DFT results

tetragonal scandium aluminum nitride ScAlN2 in P-4m2 by WC -> volume 12 Å^3/atom
9R-ZnS in R3m by r²SCAN+D4 -> volume 19 Å^3/atom [measured: ZnS (P63mc): volume 19.81 Å³/atom (diffraction)]
tetragonal TaMo5Rh2 intermetallic in P-4m2 by GGA-PBEsol -> volume 15 Å^3/atom
trigonal magnesium mercury zinc telluride MgHg2Zn3Te6 in P3m1, ε_[0001] = -3.6%, uniaxial by vdW-DF3-opt1 -> volume 31 Å^3/atom
tetragonal ruthenium sulfide RuS2 in P42/mnm by HSE06 hybrid DFT -> volume 17 Å^3/atom [measured: RuS2 (Pa-3): volume 14.72 Å³/atom (diffraction)]
orthorhombic SmYO2Br2 in Imma, +1% biaxial strain parallel to (001) by rVV10 -> volume 21 Å^3/atom
hexagonal strontium gallium silicide SrGaSi in P-6m2 by OFR2 -> volume 23 Å^3/atom
Pt7Au in Fm-3m by EAM (force field) -> volume 15 Å^3/atom
Al4AsS3 in I4/mmm, +1.2% uniaxial strain along [001] by GGA-PBEsol -> volume 17 Å^3/atom
tetragonal Na2CdGeSe4 in I-42m by r2SCAN meta-GGA -> volume 24 Å^3/atom
cubic MgYPdAu intermetallic in F-43m by LAK -> volume 21 Å^3/atom
SnBr4 in P-43m by HSE06+D3 -> volume 42 Å^3/atom [measured: SnBr4 (P21/c): volume 38.96 Å³/atom (diffraction)]
2H-WTe2, ε_[0001] = +1.6%, uniaxial by vdW-DF-cx -> volume 25 Å^3/atom
SiGe9 in I-4m2 by PET-OMAD-S (machine-learned potential) -> volume 22 Å^3/atom
trigonal PbHg5S2Te4 in P3m1 by GGA-PBEsol -> volume 33 Å^3/atom
MgCdSn2P2As2 in P1, +3% uniaxial strain along [100] by HSE06 hybrid DFT -> volume 27 Å^3/atom
tetragonal lanthanum yttrium indium nitride La5YIn2N2 in I4/mmm by HISS -> volume 26 Å^3/atom
tetragonal ScZr3 intermetallic in P4/mmm by vdW-DF-cx -> volume 23 Å^3/atom
tetragonal potassium strontium tin sulfide K2SrSnS4 in I-42m, -1.5% biaxial strain parallel to (001) by GGA-PBEsol -> volume 25 Å^3/atom
defect chalcopyrite CoGa2S4 by r2SCAN meta-GGA -> volume 21 Å^3/atom
orthorhombic cadmium zinc oxide CdZn5O6 in Pmm2 by PET-OMAD-S (machine-learned potential) -> volume 12 Å^3/atom
rhombohedral titanium vanadium carbide TiVC in R-3m by GGA-PBEsol -> volume 12 Å^3/atom
monoclinic lead titanium oxide PbTiO3 in P21/m, +3% biaxial strain parallel to (100) by r2SCAN meta-GGA -> volume 16 Å^3/atom [measured: unstrained PbTiO3 (P4mm): volume 12.68 Å³/atom (298 K, diffraction)]
Zr3Mo in Cmmm by r²SCAN+D3(BJ)-ATM -> volume 20 Å^3/atom
orthorhombic Ag2CdVS2Te2 in Fmm2 by r2SCAN meta-GGA -> volume 27 Å^3/atom
orthorhombic Hf2InGa intermetallic in Amm2 by r2SCAN meta-GGA -> volume 20 Å^3/atom
trigonal VMoSi2C4 in P3m1, pressurized to 4 GPa by HSE06 hybrid DFT -> volume 11 Å^3/atom
BaO in P63/m by PET-MAD-S 1.6 (machine-learned potential) -> volume 31 Å^3/atom
tetragonal lithium cadmium gallium selenide LiCd2GaSe4 in I-4 by GGA-PBEsol -> volume 25 Å^3/atom
orthorhombic MgSn2S2Se in Immm by r2SCAN meta-GGA -> volume 23 Å^3/atom
wurtzite InAs in P63mc by DFT-LDA -> volume 28 Å^3/atom [measured: InAs (F-43m): volume 27.79 Å³/atom (diffraction)]
rhombohedral Zr3Se2S in R32 by r2SCAN meta-GGA -> volume 19 Å^3/atom